First-principles data

At the PET-MAD-S 1.6+D3(BJ) (machine-learned potential) level, Nb2BiAgO7 [I-4m2] (at 2.5 GPa) shows a volume of 14.0 Å³/atom.

At the GGA-PBE level, SnSi3O8 [C2/m] (+1% uniaxial strain along [010]) shows a volume of 9.1 Å³/atom.

At the r²SCAN level, SnZnAu2Se4 [I-42m] shows a volume of 26.0 Å³/atom.

According to GGA-PBEsol, Ti2ZrHfBa4O12 [I4/mmm] (+0.5% biaxial strain in the (001) plane) has a volume of 13.7 Å³/atom.

According to GGA-PBE, Sc2YN3 [C2/m] (+1% biaxial strain in the (100) plane) has a volume of 12.8 Å³/atom.

At the PET-OMat-S (machine-learned potential) level, CuCo [C2/m] (-0.8% uniaxial strain along [100]) shows a volume of 11.3 Å³/atom.

According to LDA, K2Ge2Cl3Br3 [P-4m2] has a volume of 28.4 Å³/atom.

According to GGA-PBEsol, HgKSb [P63/mmc] has a volume of 33.7 Å³/atom.

According to r2SCAN+rVV10, SnZnS2 [Pm] has a volume of 25.5 Å³/atom.

At the GGA-PBEsol level, AgInSe2 [P4/nmm] (-3% biaxial strain in the (001) plane) shows a volume of 22.3 Å³/atom. In experiments on unstrained AgInSe2 (I-42d), the volume is 27.00 Å³/atom (diffraction).

At the MACE-MPA-0 (machine-learned potential) level, LuYO3 [P3m1] shows a volume of 13.3 Å³/atom.

At the GGA-PBEsol level, cubic potassium tantalate (+1.6% biaxial strain in the (001) plane) shows a volume of 13.0 Å³/atom. When unstrained KTaO3 (Pm-3m) is measured, the volume is 12.69 Å³/atom (298 K, diffraction).

According to GGA-PBE, CsCl-type InRh [Pm-3m] has a volume of 17.0 Å³/atom. In the lab, it shows a volume of 16.32 Å³/atom (diffraction).

According to MACE-MPA-0 (machine-learned potential), FeCsS2 [Immm] (+0.5% uniaxial strain along [010]) has a volume of 27.1 Å³/atom. Experiment gives unstrained FeCsS2 (Immm) a volume of 28.79 Å³/atom (diffraction).

According to rev-vdW-DF2, SnPbS2 [R-3m] has a volume of 25.5 Å³/atom.

At the LDA level, ZnB4Ge [Pmmm] (at 9 GPa) shows a volume of 8.7 Å³/atom.

According to GGA-PBE, AlIn2N3 [Imm2] has a volume of 14.2 Å³/atom.

According to r²SCAN, Sn2Cu3Ag3 [Pmm2] (-0.75% biaxial strain in the (100) plane) has a volume of 16.5 Å³/atom.

According to PET-MAD-S 1.6 (machine-learned potential), Cd4Se3Te [Cm] has a volume of 30.4 Å³/atom.

According to RPBE, Li3Na3As2 [P3m1] has a volume of 22.2 Å³/atom.

At the MACE-MPA-0 (machine-learned potential) level, Na4RuO4 [I4/m] shows a volume of 13.9 Å³/atom.

According to rev-vdW-DF2, V4NbSi3 [I4/mcm] has a volume of 13.7 Å³/atom.

According to vdW-DF-cx, WReSe4 [P21/m] (at 6 GPa) has a volume of 18.9 Å³/atom.

According to CHGNet 0.3.0 (machine-learned potential), rutile titanium dioxide [P42/mnm] has a volume of 10.7 Å³/atom. Measurements on it find a volume of 10.39 Å³/atom (300 K, diffraction).

At the optB88-vdW level, GeCSi6 [Cm] (-1.2% biaxial strain in the (100) plane) shows a volume of 18.6 Å³/atom.

At the WC level, K3Rb2Cl5 [C2/m] (-1.2% biaxial strain in the (010) plane) shows a volume of 26.4 Å³/atom.

According to PET-MAD-S 1.6 (machine-learned potential), Hf4CN3 [C2/m] (started as C2/m (form 2)) has a volume of 11.9 Å³/atom.

At the CHGNet 0.3.0 (machine-learned potential) level, willemite-II Si3N4 [I-43d] shows a volume of 9.8 Å³/atom. When Si3N4 (P63/m) is measured, the volume is 10.39 Å³/atom (200 K, diffraction).

According to PET-OMat-S (machine-learned potential), SnFeMo [P63/mmc] has a volume of 15.8 Å³/atom.

According to LAK, cubic perovskite cesium strontium fluoride has a volume of 21.7 Å³/atom.

According to GGA-PBEsol, GeSi3O8 [C2/m] (+1% biaxial strain in the (100) plane) has a volume of 8.3 Å³/atom.

According to LDA, yttrium niobate [P-4m2] (at 3 GPa) has a volume of 10.7 Å³/atom. When YNbO4 (C2/c) at ambient pressure is measured, the volume is 12.22 Å³/atom (diffraction).